Computed values

At the HSE06 level, Ag2ZnSiS4 (Pc) (at 1.5 GPa) shows a longest distance from Zn to its first shell of neighbours of 2.357 Å and a change in volume of -2.265 %.
At the PBEsol level, Ag2Te2S (C2/m) shows a density of states within about 0.2 eV of the Fermi level of 0.428 states/eV per atom.
At the HSE03 level, Cu2SrGeS4 (I-42m) shows a computed band gap of 1.9 eV. In experiments on Cu2SrGeS4 (trigonal), the band gap is 2.8 eV.
According to PET-OMat-S (machine-learned potential), MnB (Cmcm) (+1.6% biaxial strain in the (010) plane) has a volume of 9 Å³ per atom. Measurements on unstrained MnB (Pnma) find a volume of 8.58 Å³/atom (diffraction).
According to MN15-L, elemental silicon (I4/mmm) has a density of states within about 0.2 eV of the Fermi level of 0.380 states/eV per atom.
According to PBEsol, the lead zinc selenide Pb4ZnSe5 (R-3m) (fixed Pb4CdSe5 cell) (remark: doubtful: the gap is so narrow that the bands may be crossed or inverted) has a computed smallest direct gap of 0.119 eV.
According to r2SCAN, the sodium molybdenum fluoride Na2MoF6 (P-31m) (under biaxial strain of +0.75% in the (10-10) plane) has a volume of 13 Å³ per atom.
According to HSE06, SnBiSbTe4 (P21/m) has a computed band gap of 0.7 eV.